DFT results

ruthenium cobalt silicide RuCoSi₂ in P2₁, +2.4% shear strain between [010] and [100]
functional: PBEsol
net spin moment: 0.17 μ_B/atom

intermetallic FeCo₂Pt in Cm
functional: r²SCAN
net spin moment: 1.79 μ_B/atom

ordered MnS₀.₅Te₀.₅ in R3̄m, +2.4% uniaxial strain along [0001], other dimensions held
functional: PBEsol
net spin moment: 0.00 μ_B/atom

Hf2TiMoSi2 in P21/m, +1.2% biaxial strain in the (010) plane
functional: PBE
net spin moment: 0.08 μ_B/atom

VAsBr, sheet
functional: PBE
remark: doubtful: the smearing may have much effect on the result
net spin moment: 0.30 μ_B/atom

Fe8Co7Ni in P4/mmm
functional: PBEsol
net spin moment: 2.23 μ_B/atom

C14 HfFe₂ in P6₃/mmc
functional: PBE
net spin moment: 1.01 μ_B/atom
experimental value: HfFe2 (Fd-3m): saturation moment per atom = 1.12 μB (4.2 K, saturation magnetization)

lanthanum iron oxide LaFeO₃ in Pnma, +2.25% biaxial strain in the (010) plane, other dimensions held
functional: PBEsol
net spin moment: 0.64 μ_B/atom
experimental value: unstrained LaFeO3 (orthorhombic perovskite, Pnma): saturation moment per atom = 0.0088 μB (single crystal, in a saturating field, weak ferromagnetic moment of canted antiferromagnet, bulk)

titanium chromium aluminum nitride Ti₄CrAlN₂ in P6̄m2, +1% uniaxial strain along [0001], other dimensions held
functional: WC
net spin moment: 0.31 μ_B/atom

intermetallic Co₂Pd in Immm, +3% biaxial strain in the (001) plane, other dimensions held
functional: PBE
net spin moment: 1.30 μ_B/atom

strontium hafnium manganese oxide Sr₂HfMnO₆ in P4/mmm, +1.2% biaxial strain in the (001) plane
functional: PBEsol
remark: not the ground state
net spin moment: 0.30 μ_B/atom

lanthanum titanium iron oxide La₂TiFeO₆ in P4/mmm, at 5 GPa
functional: PBE
net spin moment: 0.14 μ_B/atom

Nb2TaVO8 in Cmm2
functional: r²SCAN
remark: not the ground state
net spin moment: 0.33 μ_B/atom

iron lead tantalum oxide FePb₂TaO₆ in Fm3̄m
functional: LDA+U
remark: not the ground state
net spin moment: 0.50 μ_B/atom

cobalt ruthenium silicide CoRu₃Si₄ in Pm, at 2 GPa
functional: PBE
net spin moment: 0.06 μ_B/atom

titanium molybdenum rhenium sulfide TiMo₂ReS₈ in P3m1
functional: LDA
net spin moment: 0.04 μ_B/atom

hafnium niobium titanium oxide HfNbTi₂O₈ in Cmm2, +4.5% shear strain between [100] and [001]
functional: r2SCAN+D3(BJ)-ATM
net spin moment: 0.08 μ_B/atom

copper zinc chromium oxide Cu₂ZnCrO₄ in C222₁
functional: PBE+U
net spin moment: 0.25 μ_B/atom

intermetallic Fe₂CoMn in R3m, -1.5% biaxial strain in the (0001) plane
functional: LAK
net spin moment: 2.52 μ_B/atom

hafnium niobium chromium nitride Hf₂Nb₂CrN₅ in I4/mmm, -2.4% biaxial strain in the (001) plane
functional: PBEsol
net spin moment: 0.24 μ_B/atom

erbium sulfide ErS in Fm3̄m
functional: PBEsol
remark: not the ground state
net spin moment: 1.11 μ_B/atom

strontium niobium vanadium oxide Sr₃NbV₂O₉ in P1
functional: PBE+U
net spin moment: 0.20 μ_B/atom

LiNbO3-type MnSnO₃, at 2.5 GPa
functional: PBE
net spin moment: 1.00 μ_B/atom

niobium molybdenum oxide Nb₃MoO₈ in Cmmm, -2% biaxial strain in the (100) plane
functional: r²SCAN
net spin moment: 0.22 μ_B/atom

HfMn₃Fe₃SiGe₅ in P2, -1.6% biaxial strain in the (100) plane
functional: AM05
net spin moment: 0.69 μ_B/atom

rubidium potassium nickel fluoride Rb₂KNiF₅ in P4/mbm
functional: PBE+U
net spin moment: 0.22 μ_B/atom

erbium zirconium carbide ErZrC₄ in Pmmm
functional: r²SCAN
net spin moment: 0.46 μ_B/atom

calcium manganese phosphide Ca₄Mn₅P₅ in Amm2
functional: PBE
net spin moment: 0.81 μ_B/atom

β-Er₂Si₂O₇
functional: HSE06
net spin moment: 0.55 μ_B/atom

Mn3FeP4 in Pm, +0.75% biaxial strain in the (010) plane
functional: PBE
net spin moment: 0.56 μ_B/atom

WTi2VO8 in C222, +3.6% uniaxial strain along [010], other dimensions held
functional: PBE
net spin moment: 0.23 μ_B/atom

lithium cobalt chloride Li₂CoCl₄ in Cmmm, +1% uniaxial strain along [010]
functional: r2SCANh
net spin moment: 0.43 μ_B/atom
experimental value: unstrained Li2CoCl4 (Cmmm): saturation moment per atom = 0.34 μB (powder, in a saturating field, 2.5 K, SQUID magnetisation at 70 kOe)